First-principles data

With r2SCAN+D3(BJ), we obtain for Sn2S2SeTe (space group P3m1) (+1% uniaxial strain along [1-100]) a cell parameter a of 3.828 Å, a c-axis length of 12.39 Å, a ρ of 5.403 g/cm^3, an average nearest-neighbor distance ⟨dNN⟩ of 2.675 Å, a min. Sn–1NN distance of 2.611 Å and a distance from tin to the furthest atom in its first coordination sphere of 2.894 Å.

Calculations on ordered Sc0.5Al0.5N (space group P-4m2) (at 4.5 GPa) with GW (G₀W₀@PBE) yield a calculated lowest direct bandgap of 4.209 eV.

Calculations on Cu2Ni (space group I4/mmm) (on the lattice of NiAu2) with DFT-HSE06 yield a softest optical mode frequency at q = 0 (negative if unstable) of 84.43 cm^-1.

Measurements on BeLiN (P21/c) find a volume of 8.58 Å³/atom (diffraction). With DFT-r2SCAN, we obtain for BeLiN (space group P6_3/mmc) an atomic volume of 7.7 Å^3/atom.

With DFT-PBEsol, we obtain for LuSbSe (space group I4/mmm) an E_f of -1.20 eV atom⁻¹.

Calculations on InSe (space group C2/m) (-1.5% uniaxial strain along [001]) with r2SCAN+D3(BJ) (remark: doubtful: it relaxed to a cell whose proportions differ from the given one's by over 8%) yield a softest optical mode frequency at q = 0 (negative if unstable) of 60.87 cm^-1.

With r2SCAN+SOC, we obtain for NbCd2Ag (space group P4/mmm) an atomic volume of 18.6 Å^3/atom.

With DFT-r2SCAN, we obtain for TiCrNiAl (space group F-43m) an atomic volume of 14.0 Å^3/atom.

With r2SCAN-L, we obtain for AlBNP (space group P3m1) (at 5 GPa) an atomic volume of 11.1 Å^3/atom.

With DFT-r2SCAN, we obtain for Cu2InAlO4 (space group P2/m) a B0 of 162 GPa.

Calculations on CN3TiV3 (space group Pm-3m) with DFT-HSE06 yield a calculated energy gap of 0.00 eV.

With r2SCAN+SOC, we obtain for ordered Al0.25In0.25Ga0.5As0.75Sb0.25 (space group Amm2) a mixing enthalpy with respect to Amm2 In2Ga2As3Sb and Amm2 Al2Ga2As3Sb of 27.08 meV atom⁻¹.